crystal  symmetry  case  method  result  observed
titanium nitride Ti2N  Pmmn  -  DFT (PBEsol)  atomic volume 12.2 Å³ per atom  Ti2N (I41/amd): volume 12.58 Å³/atom (diffraction)
ordered Ba1.5Sr0.5ZnPSb  Pm  -  DFT (PBEsol)  ΔEf -0.89 eV atom⁻¹  -
Li3OPSe3  Cm  -  HSE06 hybrid DFT  theoretical direct gap Eg,dir 3.549 eV  -
Cu6Ga2N  Fm-3m  -  HSE06 hybrid DFT  ΔEf 0.18 eV atom⁻¹  -
CaLaPdAu intermetallic  Amm2  -  MACE-MPA-0 (machine-learned potential)  modulus of rigidity (Hill average) 20.85 GPa; polycrystalline Young's modulus (Hill) 55.49 GPa; ν_VRH 0.330; longitudinal sound velocity vl (polycrystalline) 3.262 km s⁻¹; shear sound speed (polycrystalline) 1.642 km s⁻¹; θD from the mean sound velocity 185.3 K  -
As5P3  P3m1  uniaxially strained by +1% along [11-20]  vdW-DF-cx  atomic volume 22.5 Å³ per atom  -
Co5Al intermetallic  Cmmm  -  PBEsol+DMFT  highest long-lived on-site d-electron moment in the paramagnetic (PM) phase 0.705 Bohr magnetons; max. d-shell μ_inst 1.581 Bohr magnetons; quasi-particle mass in units of the bare band mass 2.228  -
LaAu2Pt3 intermetallic  Cmmm  -  MACE-MPA-0 (machine-learned potential)  incompressibility 136 GPa  -
ordered PbSe0.25S0.5Te0.25  C2/m  -  DFT (PBEsol)  incompressibility 54 GPa  -
Mg4CdO5  C2/m  -  AM05  CBM effective mass 0.30 mₑ  -
2H-CSi  P63mc  uniaxially strained by +0.8% along [1-100]  B1WC  theoretical direct gap Eg,dir 4.986 eV  unstrained CSi (cubic, F-43m): smallest direct gap 6.0 eV (300 K)
tantalum iridium germanide TaIrGe  F-43m  -  r2SCAN meta-GGA  cell parameter a 5.984 angstrom; crystal density 13.82 g/cm³; average nearest-neighbor distance 2.591 angstrom; minimum distance from Ge to its nearest neighbors 2.591 angstrom; longest Ge bond length in the first coordination shell 2.591 angstrom  a = 5.966 Å (cubic half-Heusler (LiAlSi-type), powder XRD)
C3Ge2Zr  Imm2  at the lattice parameters of ZrSi2C3  HSE06 hybrid DFT  theoretical direct gap Eg,dir 1.372 eV  -
Ag2KSbSe4  I-42m  (100)-plane biaxial strain: -0.5%  HSE06 hybrid DFT  atomic volume 29.6 Å³ per atom  -
barium manganese tin antimonide BaMnSnSb  Cmcm  -  r2SCAN meta-GGA  near-Fermi-level density of states (DOS, window half-width ≈ 0.4 eV) 0.480 states/eV per atom; spin polarisation near the Fermi level -19.40 %; largest atomic spin magnetic moment 4.216 Bohr magnetons  -
YAlF6  Fm-3m  -  TM  atomic volume 15.7 Å³ per atom  -